{"compound": "Se5Ta2Te3W2", "space_group": "P3m1, #156", "method": "rev-vdW-DF2", "volumetric mass density [g cm⁻³]": 9.042, "avg. NN distance rNN [Å]": 2.627, "length of lattice vector a [Å]": 3.461, "c-axis lattice parameter [Å]": 26.69, "average nearest-neighbor distance at the 6-coordinate Ta site [Å]": 2.649}
{"compound": "Ag2CdIn2S5", "space_group": "P3m1, #156", "method": "optB88-vdW", "cell volume per atom [Å3/atom]": 27.0}
{"compound": "rock-salt CdS", "system": "initial space group Pmmn", "method": "HSE06@PBE", "computed bandgap energy [eV]": 1.12, "expt.": "CdS (P63mc): band gap 2.42 eV (bulk)"}
{"compound": "CuPt-ordered Ga0.5Al0.5As", "space_group": "R3m, #160", "method": "DFT-PBE", "cell volume per atom [Å3/atom]": 23.8}
{"compound": "SnSSe", "system": "sheet", "method": "DFT-PBE", "heat of formation [eV atom⁻¹]": -0.34}
{"compound": "MgO", "space_group": "Fm-3m", "method": "DFT-PBE", "static dielectric constant ε0": 10.7, "expt.": "static permittivity 10 (298 K)"}
{"compound": "m-O2Zr", "system": "biaxially strained by -3% in the (001) plane", "method": "DFT-PBEsol", "effective mass of electrons [m₀]": 1.93}
{"compound": "AgCl2Cu", "space_group": "P3m1, #156", "method": "MACE-MPA-0+D3(BJ) (machine-learned potential)", "cell volume per atom [Å3/atom]": 21.9}
{"compound": "Sb3As", "space_group": "R-3m", "system": "-1.5% biaxial strain in the (0001) plane", "method": "DFT (LDA)", "cell volume per atom [Å3/atom]": 27.2}
{"compound": "ordered Zr0.75Ti0.25O2", "space_group": "P4/mmm, #123", "method": "DFT-PBE", "remark": "doubtful: it includes the strain energy of another functional's geometry", "heat of formation [eV atom⁻¹]": -3.21}
{"compound": "ordered W0.5Mo0.5Se2", "space_group": "P-6m2, #187", "system": "biaxially strained by +1% in the (0001) plane", "method": "GFN1-xTB (tight binding)", "cell volume per atom [Å3/atom]": 19.7}
{"compound": "Au2Cu", "space_group": "P-3m1, #164", "system": "(0001)-plane biaxial strain: +1.5%, cell clamped out of plane", "method": "EAM (force field)", "strain-induced change in total energy [meV/atom]": 7.965, "average in-plane stress (tensile positive) [GPa]": 5.342}
{"compound": "CsFeS2", "space_group": "Immm, #71", "system": "+1.5% [010] uniaxial strain", "method": "DFT-r2SCAN", "length of lattice vector a [Å]": 5.459, "b lattice parameter [Å]": 7.307, "c-axis lattice parameter [Å]": 12.01, "volumetric mass density [g cm⁻³]": 3.505, "avg. NN distance rNN [Å]": 2.549, "shortest S–neighbor distance in the first coordination shell [Å]": 2.229, "expt.": "CsFeS2 (Immm): a = 5.42, b = 7.13, c = 11.92 Å (diffraction, on the paper's own axes); unstrained CsFeS2 (Immm): density 3.64 g/cm³ (X-ray density, X-ray diffraction)"}
{"compound": "FeMn2Ni3", "space_group": "Pmmm, #47", "method": "DFT-r2SCAN", "magnetic moment per atom [μB per atom]": 1.92}
{"compound": "LiNa3S4Zn2", "space_group": "Imm2, #44", "system": "at 20 gigapascals", "method": "DFT-PBEsol", "effective mass of electrons [m₀]": 0.31}
{"compound": "AuCo4InS8", "space_group": "F-43m", "system": "at 4 GPa", "method": "PET-OMat-S+D3(BJ) (machine-learned potential)", "cell volume per atom [Å3/atom]": 15.9}
{"compound": "Na2PF", "space_group": "P3", "system": "-1.5% uniaxial strain along [0001]", "method": "DFT-PBEsol", "DOS near EF (about ±0.4 eV) [states/eV per atom]": 0.394, "strain-induced change in total energy [meV/atom]": 0.560, "uniaxial normal stress (compression negative) [GPa]": -0.573}
{"compound": "TaNbSb2", "space_group": "Imm2", "method": "DFT (LDA)", "cell volume per atom [Å3/atom]": 20.4}
{"compound": "Br6Cs2GaLi", "space_group": "P4/mmm, #123", "method": "DFT-PBE", "heat of formation [eV atom⁻¹]": -1.42}
{"compound": "CoFeNi", "space_group": "Imm2, #44", "method": "BLYP", "heat of formation [eV atom⁻¹]": 0.00}
{"compound": "CrBr3", "space_group": "R-3", "method": "DFT-PBE", "magnetic moment per atom [μB per atom]": 0.75, "expt.": "saturation moment per atom 0.75 μB (extrapolated to 0 K)"}
{"compound": "simple cubic Bi", "space_group": "Pm-3m", "method": "DFT-PBE", "DOS near EF (about ±0.2 eV) [states/eV per atom]": 0.578, "average vF [10⁵ m/s]": 16.31, "GH [GPa]": 16.81, "VRH Young's modulus [GPa]": 44.93, "elastic constant C11 [GPa]": 118.9, "elastic constant C12 [GPa]": 9.29, "expt.": "Bi (R-3m): Young's modulus 31.9 GPa (isotropic); Bi (rhombohedral, R-3m): shear modulus 12.4 GPa"}
{"compound": "NbWMo3", "space_group": "Fmm2", "system": "+2% biaxial strain in the (001) plane, other dimensions held", "method": "DFT-r2SCAN", "DOS near EF (about ±0.2 eV) [states/eV per atom]": 0.479}
{"compound": "GeNiPtSi", "space_group": "P2_1/m, #11", "system": "-1.5% [010] uniaxial strain", "method": "DFT-r2SCAN", "cell volume per atom [Å3/atom]": 14.2}